Computed values

Within DFT (r2SCAN), ordered Cd₀.₇₅Zn₀.₂₅Te (I-42m) is found to have an elastic shear modulus of 16 GPa and an elastic modulus (E) of 43 GPa. Tl2Cu2SnTe4 (Fmm2) was studied in r2SCANh, where its average volume per atom equals 29.2 Å^3/atom. Within DFT (r2SCAN), scandium lead carbide (Sc₁₀Pb₄C₃) (I4/mmm) is found to have a total magnetic moment per atom of 0.00 μ_B/atom. Within DFT (r2SCAN), YPdSn intermetallic (Pnma) is found to have a total magnetic moment per atom of 0.00 μ_B/atom. Within DFT (r2SCAN), rhombohedral bismuth(III) telluride is found to have an ε_inf of 22.88. In experiments on it, the electronic permittivity is 50 (along c). bismuth tantalum oxide (Bi₃TaO₇) (C222₁) was studied in a fit to the RPA's screening (on r2SCAN's bands), where its inverse screening length μ equals 1.32 Å⁻¹. Within TASK, zirconium titanium oxide (ZrTi₂O₆) (P1) is found to have a calculated Eg,dir^TASK − Eg,fund^TASK of 0.00 eV. Within DFT (LDA), the (110) surface of Ti3Ge (I-4) is found to have an E_surf of 2.01 J m⁻². GaO (P63/mmc) (no spin) was studied in hybrid DFT (HSE06), where its calculated band gap equals 2.28 eV. Within GW (G0W0@r2SCAN), yttrium bismuth oxide (YBiO₃) (R3c) (start: r²SCAN) is found to have a calculated band gap of 4.66 eV. Experiment gives YBiO3 (defective fluorite-type cubic, Fm-3m) a smallest direct gap of 3.6 eV (film, spectroscopic ellipsometry and optical transmission). Cu₃GeS₄ (I-42m) was studied in r2SCAN+rVV10, where its bulk modulus B equals 91 GPa. Within DFT (r2SCAN), a neutral O vacancy in Hf7SiO16 (P1) is found to have a change in total supercell magnetisation on introducing a vacancy of 0.00 μ_B. Within r2SCANh, TiLaSbO₆ (P312) is found to have a calculated minimum direct band gap of 4.55 eV, a theoretical density of 5.52 g/cm3 and a ΔE vs. competing phases of 7 meV per atom. Within r2SCAN+U, lithium iron scandium oxide (Li₂FeScO₄) (Imma) is found to have a theoretical density of 3.84 g/cm3 and a ΔE vs. competing phases of 47 meV per atom. PtS2 (P-3m1) was studied in vdW-DF-cx, where its total magnetic moment per atom equals 0.00 μ_B/atom. Within r2SCAN+rVV10, the (0001) surface plane of lead hafnium oxide (PbHfO₃) (R-3) is found to have an E_vac − E_VBM of 5.03 eV.